Calculated properties

DFT-HSE06 predicts that triclinic KPH (P1, #1) (ε_[100] = +1.5%, uniaxial) (remark: doubtful) has an orientationally averaged effective hole mass (harmonic average) of 2.144 m0.
SevenNet-l3i5 (machine-learned potential) predicts that monoclinic Cd3Zn3TeS3Se2 (Cm, #8) has a formation energy of -0.64 eV atom⁻¹.
r2SCAN+SOC gives hexagonal Sc6PtSe2 (P-62m, #189) an average volume per atom of 20.2 Å³/atom.
HSE06+D3 gives C14H12N2S4 (P-1) (at 2 GPa) a calculated direct gap Eg,dir of 1.687 eV and an orientationally averaged effective hole mass (harmonic average) of 3.653 m0.
mTASK predicts that rhombohedral BaLaPSe (R3m, #160) has an average electron effective mass of 0.43 m0.
DFT-PBEsol predicts that hexagonal Cr2FeN (P63/mmc, #194) (remark: without LO-TO splitting) has an ω_max(Γ) of 661 cm-1.
DFT-PBEsol gives PtSeBr (C2/m) (remark: doubtful) an orientationally averaged effective hole mass (harmonic average) of 1.521 m0.
PBEsol+DMFT gives tetragonal Pb2NiO3F (P4/nmm, #129) a calculated energy gap of 0.00 eV.
DFT-HSE06 predicts that Sr3WO6 (C2/m) has a calculated energy gap of 4.39 eV.
MACE-MPA-0 (machine-learned potential) predicts that Ga4AlAs5 (I-4) (+1.5% biaxial strain in the (001) plane, other dimensions held) has an E_strain of 4.639 meV per atom and a mean in-plane normal stress in the tension-positive convention of 2.006 GPa.
DFT-r2SCAN predicts that orthorhombic Mg2Hg3S2Te3 (Imm2, #44) (at a pressure of 6 GPa) has an a of 3.988 Å, a b of 5.604 Å, a unit cell dimension c of 20.36 Å, a crystal density of 8.008 g cm⁻³, a mean NN distance of 2.726 Å and an average Mg-site bond length (6 nearest neighbors) of 2.829 Å.
rev-vdW-DF2 predicts that MnGeSe4 (P2/m) (spins alternating (100) planes) has a DOS within ~0.4 eV of EF of 0.443 states/eV per atom, a largest local spin magnetic moment μ_spin of 2.665 Bohr magnetons and an energy referenced to the solution from a ferromagnetic initial guess of -6.70 meV per Mn atom.
DFT-HSE06 gives rhombohedral Y3Sc3Al2N8 (R3m, #160) (ε_[1-100] = -1.5%, uniaxial) a unit cell dimension c of 62.74 Å, a crystal density of 5.067 g cm⁻³, a mean NN distance of 2.216 Å, a minimum distance from N to its nearest neighbors of 2.112 Å, a longest N–neighbour distance in the first coordination sphere of 2.362 Å and a mean transverse strain ε_trans of 0.405 %.
DFT-HSE06 predicts that trigonal Mg5HgS4Se2 (P3m1, #156) has an average volume per atom of 24.3 Å³/atom.
SevenNet-0 (machine-learned potential) gives tetragonal ZrNi2Cu (I4/mmm, #139) (remark: without LO-TO splitting) an ω_max(Γ) of 222 cm-1.
GW (G0W0 from r2SCAN) predicts that rhombohedral Ge2S3H2 (R-3, #148) (-0.75% (0001) biaxial strain) has a calculated direct gap Eg,dir of 4.705 eV.
DFT-PBEsol gives tetragonal Ba2TaNbO6 (P4/mmm, #123) a DOS within ~0.2 eV of EF of 0.249 states/eV per atom.
DFT-r2SCAN predicts that monoclinic Ta3NbO5 (Cm, #8) (same cell size and shape as Ta3NbN5) has a mean NN distance of 2.137 Å and a mean distance between the O site and its first-shell neighbors of 2.217 Å.
DFT-r2SCAN predicts that BaAl4Se7 (C2/c) has a crystal density of 3.793 g cm⁻³, a mean NN distance of 2.436 Å, an a of 17.50 Å, a b of 11.53 Å, a unit cell dimension c of 7.210 Å and a cell angle beta (conventional cell) of 106.1 deg.
DFT-r2SCAN gives InAu2Sb (P21/m) (P21/m order with 40% unlike pairs) a crystal density of 11.88 g cm⁻³ and a mean NN distance of 2.777 Å.
DFT-r2SCAN predicts that HfTiRuNi (P4mm) has an average volume per atom of 15.1 Å³/atom.
rSCAN gives cubic FeGa (Pm-3m, #221) (same cell size and shape as AgGa) a magnetic moment of 1.50 μ_B/atom.
MS1 predicts that GaAl5P5N (P3m1) has a formation energy of -0.62 eV atom⁻¹.
HSE06+D3 predicts that orthorhombic SiSeS (Pbcm, #57) (Pbcm configuration, 33% heteroatomic pairs) has a calculated energy gap of 3.50 eV.
GAM gives monoclinic LaMoN3 (P21/m, #11) an average electron effective mass of 1.32 m0.
DFT-PBEsol predicts that Ti5WMn4 (P4/mmm) (at 4 GPa) has a DOS within ~0.2 eV of EF of 1.123 states/eV per atom, a shear modulus (VRH average) of 58.42 GPa, an E_Hill of 160.8 GPa, an elastic constant C11 of 338.7 GPa, an elastic constant C12 of 158.2 GPa and an elastic constant C13 of 159.7 GPa.
rVV10 predicts that rhombohedral phosphorus (R-3m, #166) (at a pressure of 2 GPa) has a calculated energy gap of 1.44 eV. When P (black phosphorus (orthorhombic), Cmce) at ambient pressure is measured, the band gap is 0.33 eV (4.4 K, scanning tunneling spectroscopy).
evGW0@r2SCAN gives 8H-silicon carbide a calculated energy gap of 2.65 eV. Experiment gives it a band gap of 2.8 eV (8-layer polytype, optical).
DFT-r2SCAN predicts that orthorhombic MnFe5Pt2 (Pmmm, #47) has a crystal density of 11.21 g cm⁻³, a mean NN distance of 2.582 Å, an a of 3.950 Å, a b of 3.952 Å, a unit cell dimension c of 6.877 Å and an average Pt-site bond length (14 nearest neighbors) of 2.786 Å.
DFT-r2SCAN gives orthorhombic BeHgCdS3 (Imm2, #44) a crystal density of 5.393 g cm⁻³, a mean NN distance of 2.358 Å, an a of 3.832 Å, a b of 3.846 Å, a unit cell dimension c of 17.48 Å and an average Cd-site bond length (4 nearest neighbors) of 2.521 Å.
DFT-PBEsol predicts that Pt4CoCuAl6 (I4/mmm) (+1% biaxial strain in the (001) plane) has an average volume per atom of 13.7 Å³/atom.
DFT-PBEsol predicts that orthorhombic MgFeIr (Imma, #74) (90° spiral spin structure) has a magnetic moment of 0.00 μ_B/atom.